We ran DFT-PBEsol on monoclinic ScS₂ in P2₁/c, No. 14 (cell parameters taken from YS₂) and found that its computed smallest direct gap is 1.289 eV.
We ran DFT (LDA) on cubic LiCoC₄O₄ in P-43m, No. 215 and found that its computed smallest direct gap is 4.011 eV.
We ran DFT (LDA) on tetragonal NbF₅ in P4/n, No. 85 (under 1.5 GPa pressure) and found that its computed smallest direct gap is 5.135 eV.
When Ga2S2Te in I41md is calculated with DSH, the computed smallest direct gap is 3.622 eV.
When monoclinic MgGeO₃ in P2₁/m, No. 11 (under 2 GPa pressure) is calculated with HSE06+D3, the computed smallest direct gap is 5.366 eV. Measurements on MgGeO3 (Pbca) at ambient pressure find an optical gap of 5.68 eV (polycrystal, 295 K, diffuse reflectance).
We ran TASK on COSe in R3m (+1.5% biaxial strain in the (10-10) plane) and found that its computed smallest direct gap is 5.454 eV.
We ran DD-r2SCANH on trigonal ordered Si₀.₅Ge₀.₅O₂ in P-3m1, No. 164 and found that its computed smallest direct gap is 7.259 eV.
When BeFeSi in I4mm is calculated with DFT-HSE06, the computed smallest direct gap is 2.058 eV and the hole mass (harmonic mean over directions) is 0.315 m_e.
We ran DFT-r2SCAN on cubic ordered CdTe₀.₇₅Se₀.₂₅ in P-43m, No. 215 ((001) biaxial strain, ε = -1.6%) and found that its computed smallest direct gap is 0.994 eV.
When rhombohedral Bi₂S₂Se in R-3m, No. 166 is calculated with DFT (LDA), the computed smallest direct gap is 0.341 eV.
We ran HSEsol on monoclinic CaMg₅Se₆ in C2/m, No. 12 (biaxially strained by +1.6% in the (100) plane, cell otherwise fixed) and found that its computed smallest direct gap is 3.040 eV.
We ran DFT-r2SCAN on monoclinic MgC₂ in C2/m, No. 12 and found that its computed smallest direct gap is 4.011 eV.
When orthorhombic ordered Ga₀.₂Al₀.₈P₀.₂As₀.₈ in Imm2, No. 44 (cell parameters taken from InAl₄PAs₄) is calculated with DFT-PBEsol, the computed smallest direct gap is 1.252 eV.
We ran B3PW91 on Ga4SbP3 in P63mc and found that its computed smallest direct gap is 1.668 eV.
We ran GLLB-SC on cubic K₂LiGaF₆ in Fm-3m, No. 225 (under 2.5 GPa pressure) and found that its computed smallest direct gap is 11.22 eV.
We ran rev-vdW-DF2 on trigonal ordered Mo₀.₂₅W₀.₇₅S₀.₇₅Se₁.₂₅ in P3m1, No. 156 and found that its computed smallest direct gap is 0.281 eV.
When Sr3HfMn2O9 in P-3m1 is calculated with PBEsol+SOC, the computed smallest direct gap is 1.647 eV.
When Ga4AlAsP4 in Imm2 is calculated with DFT-HSE06, the computed smallest direct gap is 2.212 eV.
We ran r2SCAN+D3(BJ) on CS2 in Cmce (at 1.5 GPa) and found that its computed smallest direct gap is 2.838 eV.
We ran HSEsol on monoclinic Sc₅InN₆ in P2/m, No. 10 and found that its computed smallest direct gap is 1.497 eV.
We ran DFT-r2SCAN on rhombohedral CdGaSbS in R3m, No. 160 ((11-20) biaxial strain, ε = +1.5%) and found that its computed smallest direct gap is 0.301 eV.
We ran DFT-HSE06 on tetragonal YAlO₂S in P4mm, No. 99 (biaxially strained by -3.6% in the (001) plane, cell otherwise fixed) and found that its computed smallest direct gap is 4.849 eV, its median energy of the optical transitions is 9.803 eV, its energy relative to the unstrained cell is 48.60 meV/atom and its mean in-plane stress, positive in tension is -15.96 GPa.
We ran DFT-r2SCAN on trigonal Sb₂Se₃ in P-3m1, No. 164 and found that its computed smallest direct gap is 0.271 eV. In experiments on Sb2Se3 (Pnma), the smallest direct gap is 1.22 eV.
We ran TM on hexagonal Bi₂Ge₃O₉ in P6₃/m, No. 176 ((11-20) biaxial strain, ε = -3.6%) and found that its computed smallest direct gap is 3.231 eV.